With PBE, we obtain for NiF2 (No. 166) a volume of 14 Å³ per atom. Experimentally, NiF2 (P42/mnm) has a volume of 11.12 Å³/atom (diffraction). With r2SCAN+U, we obtain for K2CrF4 (I4/mmm) a volume of 16 Å³ per atom. Calculations on Rb3CuPb4 (Pmmn) with r2SCAN+rVV10 yield a volume of 39 Å³ per atom. With r2SCAN+rVV10, we obtain for TlAl2PS6 (No. 140) a volume of 27 Å³ per atom. With r2SCAN, we obtain for RbBaHfTaO6 (No. 129) a volume of 14 Å³ per atom. Calculations on NaIF6 (No. 148) with HSE06 yield a volume of 20 Å³ per atom. With r2SCAN+D4, we obtain for SbBO3 (No. 161) a volume of 13 Å³ per atom. With PBE, we obtain for NaAlSi (P4/nmm) a volume of 21 Å³ per atom. Measurements on NaAlSi (P4/nmm) find a volume of 21.03 Å³/atom (diffraction). With PBE, we obtain for Os2BeSi (No. 225) a volume of 12 Å³ per atom. Calculations on quadruple perovskite YCu3Mn4O12 with r2SCAN yield a volume of 9 Å³ per atom. When it is measured, the volume is 9.54 Å³/atom (diffraction). Calculations on NaMn2AlO6 (No. 146) with r2SCAN yield a volume of 9 Å³ per atom. With r2SCAN, we obtain for Cs2HgPdF6 (I4/mmm) a volume of 19 Å³ per atom. With r2SCAN, we obtain for Cu2IO6 (No. 18) a volume of 11 Å³ per atom. With r2SCAN, we obtain for CsGaO2 (No. 122) a volume of 18 Å³ per atom. With r2SCAN, we obtain for GdWB4 (No. 191) a volume of 10 Å³ per atom. With r2SCAN, we obtain for CsNa5P2 (P3m1) a volume of 29 Å³ per atom.